Q: What does r2SCAN+U give for CuCoO2 [P-1]?
A: The volume is 12.4 Å³ per atom.
As measured, CuCoO2 (R-3m) has a volume of 10.05 Å³/atom (diffraction).

Task: estimate the r2SCAN+rVV10 result for monoclinic V2O5 [C2/c].
Answer: volume 13.7 Å³ per atom
Experiment gives V2O5 (Pmmn) a volume of 12.91 Å³/atom (diffraction).

Q: What does r²SCAN give for Zn4HfN4 [C2/m] (no spin)?
A: The volume is 12.4 Å³ per atom.

Q: What does r²SCAN give for orthorhombic NbN2 [Immm]?
A: The volume is 12.9 Å³ per atom.

Task: estimate the r2SCAN+rVV10 result for Ni2Sb2Te5 [C2/m].
Answer: volume 25.8 Å³ per atom

Task: estimate the r2SCAN+rVV10 result for orthorhombic AuSb2 [Pnnm] (treated as non-magnetic).
Answer: volume 26.1 Å³ per atom
In the lab, AuSb2 (Fm-3m) shows a volume of 24.57 Å³/atom (diffraction).

Task: estimate the r2SCAN+rVV10 result for triclinic Rh2ZrS5 [P-1].
Answer: volume 18.9 Å³ per atom

Task: estimate the r2SCAN+U+rVV10 result for triclinic Hg2MnF6 [P-1].
Answer: volume 14.2 Å³ per atom